DFT results

crystal & symmetry & case & functional & result & experimental value \\
\hline
hexagonal NiMoN$_{2}$ & P6$_{3}$/mmc & - & r2SCAN & shear modulus 158 GPa; Young's modulus 399 GPa & - \\
cupromolybdite (Cu$_{3}$Mo$_{2}$O$_{9}$) & - & - & r2SCAN+U & formation energy -1.4 eV/atom & - \\
tetragonal ThFeCoSi$_{2}$ & I$\bar{4}$m2 & - & PBEsol & shear modulus 106 GPa; Young's modulus 264 GPa & - \\
Rb5O & P-6 & - & optB86b-vdW & volume 58 Å³/atom & - \\
cubic YCo$_{2}$In & Fm$\bar{3}$m & - & r2SCAN & largest atomic moment 1.61 μB; magnetisation 0.00 T; size of the spin polarisation at Fermi level 0.00 %; lead of parallel spins over the best other order -152 meV per magnetic atom & - \\
orthorhombic Ca$_{6}$NbO$_{8}$ & Cmmm & - & HSE06 & computed band gap 1.3 eV & - \\
D019 Ti$_{3}$In(10$\bar{1}$0) & P6$_{3}$/mmc & - & PBEsol & work function 4.2 eV & - \\
alpha-Zn$_{3}$P$_{2}$ & - & temperature: 900, bands: hse06, carriers: holes, doping: 19 & r2SCAN's bands fitted to HSE06's (with spin-orbit coupling) & band gap of the bands used, in HSE06 with spin-orbit coupling 1.16 eV & - \\
CdGeP$_{2}$ chalcopyrite & - & - & r2SCAN & magnetic moment 0.0 μB/atom & - \\
Ir2InP & Pmmn & (102) surface & r2SCAN & surface energy 1.4 J/m2 & - \\
Y3SnSe2 & P-3m1 & - & r2SCAN & formation energy -1.6 eV/atom & - \\
WZ AlAs & - & - & HSE06 & magnetic moment 0.0 μB/atom & - \\
monoclinic Be$_{3}$H$_{2}$F$_{4}$ & C2 & - & HSE06 & complexity factor of the holes in HSE06 5.2; hole mass in HSE06, in the lightest direction 0.89 mₑ; least vertical distance from the holes' band to the next, near its edge, in HSE06 2.20 eV; assured complexity factor of the holes in HSE06 4.4; assured density-of-states mass of the holes in HSE06 5.32 mₑ & - \\
orthorhombic ZnSnO$_{2}$ & Pmn2$_{1}$ & - & HSE06 & least vertical distance from the electrons' band to the next, near its edge, in HSE06, up to 5 eV 1.04 eV; limited density-of-states mass of the electrons in HSE06 1.00 mₑ & - \\
hexagonal ScTiB$_{4}$ & P6/mmm & - & r2SCAN & formation energy -1.0 eV/atom & - \\
tetragonal Zr$_{6}$N$_{5}$ & P4/mmm & - & r2SCAN & volume 13 Å³/atom & - \\
orthorhombic RbCuTeSe$_{3}$ & P2$_{1}$2$_{1}$2$_{1}$ & - & r2SCAN & bulk modulus 18 GPa & - \\
trigonal AlSnSbO$_{6}$(11$\bar{2}$1) & P312 & - & r2SCAN & surface energy 1.7 J/m2 & - \\
cubic ordered Mg$_{0.25}$Cd$_{0.75}$Se & P$\bar{4}$3m & - & strained cells' stresses (r2SCAN+rVV10) & longitudinal modulus, as AMSET was given it 73 GPa & - \\
rhombohedral NaLiBrCl & R3m & - & r2SCAN & shear modulus 3 GPa; Young's modulus 9 GPa & - \\
orthorhombic KAgF$_{3}$ & Pnma & - & HSE06 & volume 17 Å³/atom & volume 16.09 Å³/atom (293 K, diffraction) \\
ScZr4Os5 & C2/m & (110) surface & r2SCAN & surface energy 2.7 J/m2 & - \\
wurtzite InN & - & - & r2SCAN+rVV10 & formation energy -0.2 eV/atom & formation enthalpy -4.8 kcal/mol (298 K) \\
triclinic BaNi$_{7}$Al$_{4}$Ti$_{2}$O$_{18}$ & P$\bar{1}$ & - & r2SCAN+U & volume 10 Å³/atom & - \\